Within HISS, ordered Sr0.5Ca1.5Si0.5Ge0.5O4 (space group C2) is found to have a cell volume per atom of 13.9 Å^3/atom.

Within GGA-PBEsol, RhAl (space group P4mm) is found to have a density of electronic states g(E) within roughly 0.2 eV on either side of the Fermi level of 0.534 states/eV per atom.

Within r²SCAN, Te (space group P3121) (remark: without LO-TO splitting) is found to have a highest Γ-point phonon frequency of 144 1/cm. Experiment gives Te (P3121) a highest zone-centre phonon of 141 cm⁻¹ (Raman at room temperature).

RbSrRhF6 (space group P312) was studied in r²SCAN, where its lowest optical-branch frequency at the BZ center (negative for an imaginary mode) equals -62.89 1/cm, its mean electronic dielectric constant ε∞ equals 2.315, its long-wavelength index of refraction (isotropic average) equals 1.522 and its optical anisotropy Δn (ne − no) equals -0.024.

Within PET-OMAD-S (machine-learned potential), In4Sn4BiSb3 (space group P-43m) is found to have a cell volume per atom of 31.3 Å^3/atom.

Nb2W3Mo4 (space group P-3m1) (under biaxial strain of +0.5% in the (0001) plane) was studied in PET-MAD-S 1.6 (machine-learned potential), where its lowest optical-branch frequency at the BZ center (negative for an imaginary mode) equals 100.4 1/cm.

Within HISS, Ca4Fe (space group Pm-3m) is found to have a cell volume per atom of 38.6 Å^3/atom.

Within MACE-MPA-0 (machine-learned potential), Al3BN2P2 (space group P3m1) (remark: without LO-TO splitting) is found to have a highest Γ-point phonon frequency of 664 1/cm.

ordered Cd0.25Hg0.75Se0.25Te0.75 (space group R3m) was studied in B3PW91, where its calculated VBM–CBM gap equals 0.50 eV.

Within PET-OMAD-S+D3(BJ) (machine-learned potential), N3SO2F (space group Cc) (under an applied pressure of 1 GPa) is found to have a cell volume per atom of 13.1 Å^3/atom.

Within GGA-PBEsol, Nb2Ta2CN2 (space group Imm2) is found to have a θD from elastic constants of 538.6 K.

Pb5SnTe6 (space group C2/m) was studied in LDA, where its hole effective mass (harmonic mean over directions) equals 0.083 m_e.

Mg2Zn3SSe4 (space group Cm) was studied in MACE-MPA-0 (machine-learned potential), where its bulk modulus B equals 53 GPa.

Mg2AgAlSe4 (space group I-42m) (under biaxial strain of +2.4% in the (001) plane) was studied in LDA, where its calculated Eg (direct) equals 1.640 eV.

LaRhIn2 (space group Cmcm) was studied in rev-vdW-DF2, where its enthalpy of formation equals -0.63 eV/atom.

ordered Ga0.75Al0.25As0.5Sb0.5 (space group P3m1) was studied in r²SCAN, where its C44 equals 31.00 GPa, its Poisson's ratio (Voigt–Reuss–Hill average) equals 0.246, its hardness (Vickers, empirical estimate) equals 5.672 GPa, its speed of sound (longitudinal, polycrystalline) equals 4.692 km/s, its isotropic aggregate VS equals 2.723 km/s and its θD from elastic constants equals 304.5 K.